Computed values

SnSSe [Imma], (1 1 0) face, film thickness 8.0 Å / PBE+D3(BJ) / calculated band gap 0.74 eV; vs experiment: SnSSe (alloy, P-3m1): band gap 1.59 eV (nanostructure, diffuse reflectance)
ordered Ga0.8Al0.2P0.6As0.4 [Cm], V(P) (q = 0) defect (next to 2 Al and 2 Ga), simulation box of 30 atoms / DFT (PBE) / mean outward shift of the defect site's first shell of neighbours -0.162 Å / largest shift of a host atom 0.416 Å
ordered Sn0.375Ge0.625 [R3m] / DFT (PBEsol) / lattice constant a 4.249 Å / lattice constant c 41.74 Å
GeSiO4 [Cmmm], (010) surface, 6.2 Å film / PBE0@PBE / calculated band gap 4.97 eV
PdPtGeSi [Pmn21], (1 0 0) face, film thickness 7.2 Å / DFT (PBE) / mean distance to the nearest neighbour 2.432 Å / distance between the film's outermost nuclei 5.711 Å / shortest distance between two atoms 2.383 Å
CdCl2 [R-3m], freestanding sheet, 3-layer / r²SCAN+rVV10 / electron affinity 4.02 eV
In3PAsSb [P3m1] / HSEsol / calculated band gap 0.00 eV
SnGeCSi5 [Cm] / MACE-MPA-0 (machine-learned potential) (remark: doubtful: it relaxed to a cell whose proportions differ from the given one's by over 8%) / volume 19.2 Å³/atom
orthorhombic NiGe, (0 1 0) face, film thickness 5.2 Å / DFT-LDA / density of states within about 0.4 eV of the Fermi level 0.526 states/eV per atom
Ga6N5P [P3m1], Ge(N) defect (site 2 of 5), 1 out of 15 / DFT (PBEsol) / density of states within about 0.4 eV of the Fermi level 0.100 states/eV per atom
rhombohedral BiI3 [R-3], sheet, 1 layer / PBE+D3(BJ) / ionization energy 6.46 eV; vs experiment: BiI3 (R-3): ionisation energy 6.3 eV (film, ultraviolet photoelectron spectroscopy)
TiO2 [P6222], (11-20) face, film thickness 12.4 Å / Buckingham (force field) / surface energy 0.92 J/m2; vs experiment: TiO2 (rutile, P42/mnm): mean surface energy 2.2 J/m² (calorimetry)